(11-20) AlCo surface in #187, 5.4 Å thick film by DFT-PBE => total magnetic moment per atom 0.37 μB per atom
(0001) Mn3Sn surface in #194, 4.3 Å thick film by DFT (LDA) => total magnetic moment per atom 2.62 μB per atom
(110) MnFe2Co surface in #99, 7.9 Å thick film by RPBE => total magnetic moment per atom 2.10 μB per atom
NiFe in #187 by vdW-DF-cx => total magnetic moment per atom 1.57 μB per atom [experimental value: NiFe (alloy, Fm-3m): saturation moment per atom = 1.64 μB (magnetic induction)]
Co2CuAl, (001)-oriented film, ca. 8 Å thick, in the ordered crystal's own setting, outermost Al sites occupied by Zn by DFT (r2SCAN) => total magnetic moment per atom 0.79 μB per atom
LiSr3IrO6 in R-3c by DFT-PBEsol => total magnetic moment per atom 0.18 μB per atom
tetragonal Fe2B in I4/mcm, (101) surface, 8.0 Å film by DFT-PBE => total magnetic moment per atom 1.30 μB per atom
(001) Ni2Cu3 surface in #71, 19.0 Å thick film by DFT-PBE (remark: doubtful) => total magnetic moment per atom 0.12 μB per atom
(110) Al2MnCu surface in #123, 6.0 Å thick film by optB88-vdW => total magnetic moment per atom 0.70 μB per atom
(0001) corundum V2O3 surface, 4.7 Å thick film by r²SCAN+D3(BJ)-ATM (remark: doubtful: the result may owe much to the strain of another method's geometry) => total magnetic moment per atom 0.80 μB per atom
VSnS2Se2 in #6 by DFT (LDA) => total magnetic moment per atom 0.11 μB per atom
(001) Fe2As surface in #129, 11.6 Å thick film by DFT (r2SCAN) => total magnetic moment per atom 1.68 μB per atom
tetragonal Mn2As in P4/nmm, (001) surface, 6.3 Å film by DFT (r2SCAN) => total magnetic moment per atom 2.22 μB per atom
SrCoO2 in #152 by DFT (r2SCAN) => total magnetic moment per atom 0.75 μB per atom
CoAg in #166 by DFT-PBEsol => total magnetic moment per atom 0.84 μB per atom
L12 Fe3Ni by DFT (LDA) => total magnetic moment per atom 1.35 μB per atom
(110) GdC2 surface in #139, 10.4 Å thick film by DFT-PBEsol (remark: not the ground state) => total magnetic moment per atom 2.31 μB per atom
(11-20) MnFeTe2 surface in #164, 6.1 Å thick film by DFT-PBEsol => total magnetic moment per atom 1.16 μB per atom
MnP, (100)-oriented film, approximately 10 Å thick, with Te on the outermost P sites by DFT-PBEsol => total magnetic moment per atom 1.00 μB per atom
(110) B2 FeRh surface, 4.2 Å thick film by DFT (LDA) => total magnetic moment per atom 2.08 μB per atom
(010) VFeB2 surface in #38, 9.0 Å thick film by DFT-PBE => total magnetic moment per atom 0.45 μB per atom
Co in #225 by DFT (LDA) => total magnetic moment per atom 1.63 μB per atom [experimental value: saturation moment per atom = 1.7 μB (fcc, approximate value)]
wurtzite-stannite Cu2MnGeS4 by DFT-PBE => total magnetic moment per atom 0.62 μB per atom
(001) NiWO4 surface in #13, 9.9 Å thick film by revPBE => total magnetic moment per atom 0.33 μB per atom
(111) L12 Ni3Fe surface in #221, 8.1 Å thick film by DFT-PBEsol => total magnetic moment per atom 1.17 μB per atom
(100) NaMnSb surface in #129, 10.8 Å thick film by DFT-PBEsol (remark: not the ground state) => total magnetic moment per atom 1.23 μB per atom
MnAlGe, (001) film, about 12 Å thick, with Mg for the outermost Al by DFT-PBE => total magnetic moment per atom 0.62 μB per atom
(100) YFe2B2 surface in #139, 3.6 Å thick film by vdW-DF-cx => total magnetic moment per atom 0.74 μB per atom
Y3FeCu in #176 by DFT-PBEsol => total magnetic moment per atom 0.04 μB per atom
TaVTeSe7 in P1 by DFT-PBE => total magnetic moment per atom 0.05 μB per atom
(001) Cr3S4-type Co3Se4 surface, 16.1 Å thick film by DFT-PBE => total magnetic moment per atom 0.15 μB per atom
MgMnRh4O8 in #216 by optB88-vdW => total magnetic moment per atom 0.36 μB per atom